Calculated properties

vdW-DF-C09 gives cadmoselite (cadmium(II) selenide) ((0001)-plane biaxial strain: +1.5%) (remark: without LO-TO splitting) a top optical phonon of 193 cm-1.
Experimentally, GaAs (phase not stated) at ambient pressure has a hole mass of 0.082 m_e (smallest effective mass). DFT (PBE) gives wurtzite GaAs (P63mc) (at 1 GPa) (remark: doubtful: the gap is so narrow that the bands may be inverted) a hole mass (harmonic mean over directions) of 0.053 m_e.
DFT (PBE) gives CoCuAl$_2$ (No. 123) (P = 10 GPa) a density of states within about 0.2 eV of the Fermi level of 0.448 states/eV per atom.
MACE-MPA-0 (machine-learned potential) gives Sr$_3$Fe$_2$O$_5$ (No. 71) ((001)-plane biaxial strain: -1%) a volume of 15.0 Å³/atom.
bond-order (force field) predicts that ordered CdSe$_{0.25}$Te$_{0.75}$ (No. 156) (biaxially strained by +2% in the (0001) plane, cell otherwise fixed) has an energy relative to the unstrained cell of 7.226 meV/atom and a mean in-plane stress, positive in tension of 1.733 GPa.
MACE-MPA-0 (machine-learned potential) gives Cu$_3$In$_2$GaO$_6$ (No. 12) a lowest optical phonon at the zone centre (negative if imaginary) of 76.58 cm⁻¹.
DFT (PBE) gives CaHgSnSe3 (P-6) an energy of formation of -0.59 eV/atom.
DFT (PBE) predicts that a sheet of Ge2NCl (remark: doubtful; without LO-TO splitting) has a top optical phonon of 647 cm-1.
HSE06@PBE predicts that ordered Ge$_{0.5}$Si$_{2.5}$N$_4$ (No. 166) has a calculated band gap of 3.63 eV.
vdW-DF-C09 predicts that SnMgO$_2$ (No. 74) has a volume of 16.4 Å³/atom.
DFT (r2SCAN) predicts that Nb$_2$CN (No. 123) has a density of states within about 0.2 eV of the Fermi level of 0.427 states/eV per atom and a mean Fermi velocity of 8.089 10⁵ m/s.
MACE-MPA-0 (machine-learned potential) gives Zn$_3$SeTe$_2$ (No. 164) (remark: without LO-TO splitting) a top optical phonon of 135 cm-1.
As measured, BaTiO3 (R3m) has a volume of 12.84 Å³/atom (diffraction). revPBE predicts that rhombohedral barium metatitanate (No. 160) has a volume of 13.9 Å³/atom.
HSE03 gives Hf$_3$SnO$_8$ (No. 47) a calculated band gap of 3.29 eV.
SevenNet-0 (machine-learned potential) predicts that HfNiGe2Si2 (F222) has an energy of formation of -0.17 eV/atom.
DFT (r2SCAN) gives Cd2STe (Cm) (+2% biaxial strain in the (010) plane) an energy relative to the unstrained cell of 5.238 meV/atom and a mean in-plane stress, positive in tension of 1.529 GPa.